Computed values

| Compound | Space group | Case | Method | Remark | Result | measured |
|---|---|---|---|---|---|---|
| rock-salt HNa | - | - | r²SCAN+rVV10 | - | formation enthalpy -0.30 eV/atom | formation enthalpy = -56.275 kJ/mol (298.15 K) |
| PdGeTe | P213 | (211) surface | r²SCAN+rVV10 | - | E_surf 0.93 J m-2 | - |
| Ge2Li2Pt | R-3m | - | PBEsol | - | total magnetic moment per atom 0.00 μB/atom | - |
| SrSnN2 | R-3m | - | r2SCAN | - | average volume per atom 14.4 Å3/atom | - |
| CaIr2P2 | P3221 | - | r2SCAN | - | compression modulus 149 GPa | - |
| NaAlSbAs3 | Pnma | temperature: 600, bands: hse06, carriers: electrons, doping: 19 | strained cells' levels (r²SCAN, without spin-orbit coupling) | - | deformation potential constant E1 for electrons 2.4 eV | - |
| claudetite (As2O3) | P21/c | - | r2SCAN | - | r2SCAN-calculated ε_inf 3.75 | - |
| Bi3K2Na6Rb | P-3m1 | - | r²SCAN+rVV10 | - | total magnetic moment per atom 0.00 μB/atom | - |
| As2Ga4S3 | Cmc21 | - | r²SCAN+rVV10 | - | shear modulus 30 GPa; Young's modulus 74 GPa | - |
| Bi8Hf7Ir3LuNiRh4 | R3m | (0001) surface, no spin | r²SCAN+rVV10 | may be polar | E_surf 1.83 J m-2 | - |
| AgIn5S8 | F-43m | temperature: 300 | r2SCAN | - | lattice contribution to the c-axis thermal conductivity at 300 K from Boltzmann transport theory at the r2SCAN level 2.29 W/m·K | AgIn5S8 (alloy, Fd-3m): thermal conductivity = 2.6 W/(m K) (300 K, absolute steady-state method) |
| Cu5Te4 | P3m1 | wavelength: 633, thickness: 10 | r2SCAN | - | yellowness (b*) 5; chroma 9; flat-surface solar absorptance 57 %; luminous transmittance in daylight (10 nm film) 60 %; bandwidth of hyperbolic dispersion 0.00 eV; absolute reflectance anisotropy between polarizations at 633 nm 31 points | - |